formula, symmetry, case, functional, result, observed
ZrAl2, Fd-3m, (100) surface, r2SCAN meta-GGA, γ_surf 1.84 J m-2, -
FeB-type TiSi, #62, interstitial hydrogen, r2SCAN meta-GGA, E_bind (single H interstitial) -0.23 eV; V(host + one H atom) − V(host) 0.9 Å^3; total magnetic moment of the cell with one extra H atom relative to the pristine cell 0.00 μB, -
barium cobalt gallium oxide Ba16Co15GaO48, #2, -, r2SCAN+U, B_0 93 GPa, -
Ca8Ge7SbO24, #2, -, r2SCANh, total magnetic moment per atom 0.00 Bohr magnetons per atom, -
Ba8Pt5, R-3m, -, r2SCAN meta-GGA, B_0 23 GPa, -
copper germanide Cu8Ge3, #12, -, r2SCAN meta-GGA, shear modulus G 41 GPa; elastic modulus 113 GPa, -
ε-SnCu3, #59, temperature: 800, "PET-MAD, by classical dynamics", mean linear thermal expansion coefficient from 300 to 800 K by molecular dynamics with a universal interatomic potential 24.1 10⁻⁶/K, -
Co10GeB3, #225, -, r2SCAN meta-GGA, maximum local magnetic moment 1.65 μB; saturation magnetisation μ_0M_s 0.99 T; magnitude of the spin polarisation P at the Fermi energy 73 %; energy of the lowest non-ferromagnetic order relative to the ferromagnetic state 54 meV per magnetic atom, -
β-V2O5, -, -, r2SCAN+D4, ΔH_f -2.49 eV per atom, "V2O5 (Pmmn): formation enthalpy = -1550 kJ/mol (298 K, Kubaschewski thermochemical tables)"
Ga2GeO5, P-1, -, r2SCAN+rVV10, total magnetic moment per atom 0.00 Bohr magnetons per atom, -
intermetallic La2Ru3Ga9(010) slab, #63, -, r2SCAN meta-GGA, work function 3.54 eV, -
Ti4AlN3 MAX phase(10-10) slab, -, -, the study of adsorption in HSE06+D4 (starting from r2SCAN's structures), ΔE_ads of H (HSE06-D4) -0.92 eV; ΔE_ads of N (HSE06-D4) -2.09 eV; HSE06+D4 adsorption energy difference (H minus N) 1.17 eV, -